PET-OMat-S (machine-learned potential) run on Co-Pt-Ni-Cu compound CoPtNi2Cu4 (I4mm) finished: formation energy from the elements = 0.04 eV/atom
HSE06@PBE run on In3AlP3As (Cm), (010)-plane biaxial strain: +2.4%, cell clamped out of plane finished: calculated smallest direct gap = 1.162 eV
PET-OMat-S (machine-learned potential) run on Fe3Co4Ge (iron cobalt germanide) (P4/mmm) finished: volume = 11.7 Å³/atom
DFT-PBEsol run on In2CS (I-42d) finished: volume = 20.4 Å³/atom
evGW0@r2SCAN run on C2H2N2O (Pnma), P = 3 GPa finished: calculated smallest direct gap = 7.308 eV
BEEF-vdW run on Cs2BaZn2Te4 (cesium barium zinc telluride) (C2/m) finished: Hill-averaged shear modulus GH = 9.12 GPa, modulus of elasticity (Hill average) = 22.77 GPa, ν_VRH = 0.248, longitudinal sound speed in the polycrystalline material = 2.429 km s⁻¹, transverse elastic wave velocity in the polycrystal = 1.406 km s⁻¹
DFT-HSE06 run on PbHg3SSe3 (P3m1) finished: calculated smallest direct gap = 0.762 eV, harmonic mean of the directional hole effective masses = 0.406 mₑ
HSE06@PBE run on LiAlZr2O6 (lithium aluminum zirconium oxide) (Pmm2) finished: calculated smallest direct gap = 4.287 eV
DFT (LDA) run on zirconium disulfide (R-3m) finished: formation energy from the elements = -1.80 eV/atom [experimental value: ZrS2 (P-3m1): formation enthalpy = -1.993 eV per atom (at 298 K)]
DFT-r2SCAN run on In2Ga2AsSb3 (R-3m), -0.75% [0001] uniaxial strain finished: cell parameter a = 4.080 Å, c lattice constant = 40.93 Å, D_calc = 6.831 g/cm3, mean nearest-neighbour (NN) spacing = 2.833 Å, shortest In nearest-neighbour distance = 2.830 Å, largest In–ligand distance in the first coordination shell = 3.098 Å
r2SCAN+D3(BJ)-ATM run on C16H11BrO (P2_1/c), P = 2 GPa finished: harmonic mean of the directional hole effective masses = 2.988 mₑ
PBEsol+DMFT run on BaPbHfNbO6 (P4_2/mmc) finished: max. long-lived d moment (PM state) = 0.414 μB, largest instantaneous d-shell magnetic moment = 1.481 μB, quasiparticle mass renormalization = 1.432
SevenNet-l3i5+D3(BJ) (machine-learned potential) run on magnesium metagermanate (P4mm) finished: min. optical phonon freq. at Γ (imag. as negative) = 55.21 cm^-1
DFT-PBEsol run on Zn2Sn2BiAsSb2 (P1), -2.4% uniaxial strain along [001] finished: volume = 29.8 Å³/atom
vdW-DF2 run on PbNiC2O6 (R-3m), P = 2.5 GPa finished: total magnetic moment per atom = 0.20 μB per atom
DFT-PBEsol run on In4AlP2Sb3 (Imm2) finished: min. optical phonon freq. at Γ (imag. as negative) = 29.77 cm^-1